{"compound": "Br2 P1 Pb2 Rb1", "space_group": "No. 187", "system": "-2% biaxial strain in the (0001) plane", "method": "RPBE", "remark": "without LO-TO splitting", "top optical phonon [cm⁻¹]": 209}
{"compound": "D022 TiAl3", "system": "-1.6% uniaxial strain along [110]", "method": "DFT (PBE)", "remark": "without LO-TO splitting", "top optical phonon [cm⁻¹]": 365}
{"compound": "Ge-II", "method": "rev-vdW-DF2", "remark": "without LO-TO splitting", "top optical phonon [cm⁻¹]": 154, "experiment": "Ge (diamond, Fd-3m): highest zone-centre phonon 300.7 cm⁻¹ (single crystal, 298 K, Raman scattering)"}
{"compound": "ordered AlP0.6As0.4", "space_group": "No. 119", "method": "GFN1-xTB (tight binding)", "remark": "without LO-TO splitting", "top optical phonon [cm⁻¹]": 420}
{"compound": "Al2 O6 Ti1 Y1", "space_group": "No. 155", "method": "SevenNet-l3i5 (machine-learned potential)", "remark": "without LO-TO splitting", "top optical phonon [cm⁻¹]": 740}
{"compound": "NaCl-type NaBr", "system": "+3% uniaxial strain along [001], other dimensions held", "method": "DFT (PBE)", "remark": "without LO-TO splitting", "top optical phonon [cm⁻¹]": 129, "experiment": "NaBr (Fm-3m): highest zone-centre phonon 135 cm⁻¹ (film, far-infrared transmission)"}
{"compound": "ordered Sn0.125Ge0.125Si0.75", "space_group": "No. 111", "method": "DFT (PBE)", "remark": "without LO-TO splitting", "top optical phonon [cm⁻¹]": 457}
{"compound": "Ge1 S3 Sn2", "space_group": "No. 164", "method": "PET-MAD-S 1.6 (machine-learned potential)", "remark": "without LO-TO splitting", "top optical phonon [cm⁻¹]": 233}
{"compound": "BaTiO2S", "space_group": "Pmm2", "system": "-2.4% biaxial strain in the (010) plane", "method": "MACE-MPA-0+D3(BJ) (machine-learned potential)", "remark": "without LO-TO splitting", "top optical phonon [cm⁻¹]": 701}
{"compound": "ordered Sn0.5Ge0.25Si0.25O2", "space_group": "No. 65", "method": "MACE-MPA-0+D3(BJ) (machine-learned potential)", "remark": "without LO-TO splitting", "top optical phonon [cm⁻¹]": 801}
{"compound": "rocksalt CaTe", "space_group": "No. 225", "method": "r2SCAN+D3(BJ)-ATM", "remark": "without LO-TO splitting", "top optical phonon [cm⁻¹]": 164}
{"compound": "Br1 Mo1 Te4", "system": "2D sheet", "method": "DFT (PBEsol)", "remark": "without LO-TO splitting", "top optical phonon [cm⁻¹]": 287}
{"compound": "Cs2Au4CdS4", "space_group": "Ibam", "method": "PET-MAD-S 1.6 (machine-learned potential)", "remark": "without LO-TO splitting", "top optical phonon [cm⁻¹]": 347}
{"compound": "Janus SnSSe", "space_group": "No. 156", "system": "at 2 GPa", "method": "PBE+D3(BJ)", "remark": "without LO-TO splitting", "top optical phonon [cm⁻¹]": 310}
{"compound": "AlMoN2", "space_group": "P-3m1", "system": "on the lattice of CrMoN2", "method": "PET-OMat-S (machine-learned potential)", "remark": "without LO-TO splitting", "top optical phonon [cm⁻¹]": 714}
{"compound": "Hg1 Mn1 S1 Se1", "space_group": "No. 160", "method": "PET-OMat-S (machine-learned potential)", "remark": "not the ground state; without LO-TO splitting", "top optical phonon [cm⁻¹]": 277}
{"compound": "S3 W1", "space_group": "No. 221", "method": "r2SCAN meta-GGA", "remark": "without LO-TO splitting", "top optical phonon [cm⁻¹]": 356}
{"compound": "hexagonal La2O3", "space_group": "No. 164", "system": "+3% uniaxial strain along [11-20], other dimensions held", "method": "DFT (PBEsol)", "remark": "without LO-TO splitting", "top optical phonon [cm⁻¹]": 429, "experiment": "unstrained La2O3 (P-3m1): highest zone-centre phonon 408 cm⁻¹ (single crystal, Raman spectroscopy)"}
{"compound": "Mg6TeS2Se3", "space_group": "C2", "method": "PET-OMAD-S (machine-learned potential)", "remark": "without LO-TO splitting", "top optical phonon [cm⁻¹]": 324}
{"compound": "rock-salt NaCl", "space_group": "Fm-3m", "system": "+2% uniaxial strain along [001], other dimensions held", "method": "revPBE", "remark": "without LO-TO splitting", "top optical phonon [cm⁻¹]": 132, "experiment": "NaCl (Fm-3m): highest zone-centre phonon 164 cm⁻¹ (film, far-infrared transmission)"}
{"compound": "N2 Nb1 Ru1", "space_group": "No. 141", "method": "MACE-MPA-0 (machine-learned potential)", "remark": "without LO-TO splitting", "top optical phonon [cm⁻¹]": 438}
{"compound": "CuPt-ordered In0.5Ga0.5Sb", "space_group": "No. 160", "system": "-1.2% biaxial strain in the (0001) plane", "method": "PET-OMat-S (machine-learned potential)", "remark": "without LO-TO splitting", "top optical phonon [cm⁻¹]": 196}
{"compound": "Si3Sn", "space_group": "P-4m2", "system": "-0.8% biaxial strain in the (001) plane", "method": "GFN1-xTB (tight binding)", "remark": "without LO-TO splitting", "top optical phonon [cm⁻¹]": 461}
{"compound": "ordered In0.25Ga0.25Al0.5Sb", "space_group": "No. 156", "system": "-2% biaxial strain in the (0001) plane", "method": "DFT (PBEsol)", "remark": "without LO-TO splitting", "top optical phonon [cm⁻¹]": 323}
{"compound": "Au1 Ga1 Re2", "space_group": "No. 123", "method": "PET-OMat-S (machine-learned potential)", "remark": "without LO-TO splitting", "top optical phonon [cm⁻¹]": 232}
{"compound": "zincblende InSb", "space_group": "No. 216", "method": "DFT (PBE)", "remark": "without LO-TO splitting", "top optical phonon [cm⁻¹]": 165, "experiment": "highest zone-centre phonon 179.5 cm⁻¹ (300 K, THz-TDS and far-FTIR reflectivity)"}
{"compound": "ordered HgSe0.5Te0.5", "space_group": "No. 160", "method": "SevenNet-l3i5 (machine-learned potential)", "remark": "without LO-TO splitting", "top optical phonon [cm⁻¹]": 150}
{"compound": "HfZr5N6", "space_group": "P-6m2", "method": "PET-OMat-S (machine-learned potential)", "remark": "without LO-TO splitting", "top optical phonon [cm⁻¹]": 620}
{"compound": "N2 O1 Zr2", "space_group": "No. 11", "system": "+3% biaxial strain in the (001) plane, other dimensions held", "method": "PET-MAD-S 1.6 (machine-learned potential)", "remark": "without LO-TO splitting", "top optical phonon [cm⁻¹]": 671}
{"compound": "ordered Cd0.5Zn0.5O", "space_group": "No. 115", "system": "+2.4% biaxial strain in the (001) plane, other dimensions held", "method": "DFT (PBEsol)", "remark": "without LO-TO splitting", "top optical phonon [cm⁻¹]": 459}
{"compound": "ZrMoN2", "space_group": "R-3m", "method": "PET-OMAD-S (machine-learned potential)", "remark": "without LO-TO splitting", "top optical phonon [cm⁻¹]": 558}
{"compound": "Mo1 N3 Na1", "space_group": "No. 221", "method": "PET-MAD-S 1.6 (machine-learned potential)", "remark": "without LO-TO splitting", "top optical phonon [cm⁻¹]": 562}